Sr2NbTiO6 (space group P4/mmm); RPBE; volume 13.1 Å³/atom
ordered Sc0.75In0.25N (space group Pm-3m); PBE; energy of formation -1.37 eV/atom
Co4NiGe (space group P-6m2), under 5 GPa pressure; r2SCAN; lattice constant a 3.957 Å; lattice constant c 4.872 Å; density 9.224 g/cm³; mean distance to the nearest neighbour 2.309 Å; shortest distance from Co to its first shell of neighbours 2.285 Å; longest distance from Co to its first shell of neighbours 2.608 Å
vanadium disulfide, 2D form, uniaxial strain of -3% in the sheet plane, transverse to the shortest primitive vector; RPBE; calculated band gap 0.00 eV
ordered W0.5Mo0.5S2, 2D form, uniaxial strain εxx = +1.5%, x ∥ shortest lattice vector; HSE06; calculated smallest direct gap 2.160 eV
Mg10GeBi (space group C2), under 4.5 GPa pressure; PBE; lattice constant a 10.65 Å; lattice constant b 5.320 Å; lattice constant c 9.279 Å; density 3.479 g/cm³; mean distance to the nearest neighbour 2.998 Å; shortest distance from Ge to its first shell of neighbours 2.971 Å
Zr2HfTaGe4 (space group Pmmm), (010) biaxial strain, ε = +1%; PBE; density of states within about 0.2 eV of the Fermi level 0.471 states/eV per atom; energy relative to the unstrained cell 3.356 meV/atom; mean in-plane stress, positive in tension 2.954 GPa
Ag (space group Fm-3m); PBEsol; density 10.77 g/cm³; mean distance to the nearest neighbour 2.865 Å; lattice constant a 4.051 Å; mean distance from the Ag site to its 12 nearest neighbours 2.865 Å; vs measured: density 10.4 g/cm³ (isotropic), a = 4.086 Å (fcc)
MnCoNi2 (space group Pmmm); WC; net moment 0.00 μB/atom
B4 zinc oxide; LDA; volume 11.2 Å³/atom; vs measured: volume 11.90 Å³/atom (298 K, diffraction)
CuAl5Se8 (space group F-43m); LDA; energy of formation -0.80 eV/atom
LaBiSc2O6 (space group P-3m1), on the lattice of LaYSc2O6; PBEsol; mean distance to the nearest neighbour 2.091 Å; mean distance from the Bi site to its 6 nearest neighbours 2.354 Å
ordered W0.5Mo0.5 (space group Cmmm), (100) biaxial strain, ε = +1%; vdW-DF-cx; density of states at the Fermi level 0.527 states/eV per atom; mean Fermi velocity 8.028 10⁵ m/s
CZTSe (space group I-42m), (001) biaxial strain, ε = -0.8%; SevenNet-0 (machine-learned potential); volume 23.8 Å³/atom; vs measured: unstrained Cu2ZnSnSe4 (I-42m): volume 22.93 Å³/atom (diffraction)
Ba2TiTaO6 (space group P4/mmm); PBEsol+U; density of states within about 0.2 eV of the Fermi level 0.206 states/eV per atom
elpasolite CLYC (space group Fm-3m); HSE06; calculated band gap 6.38 eV; vs measured: band gap 7.5 eV (estimate from optical spectroscopy)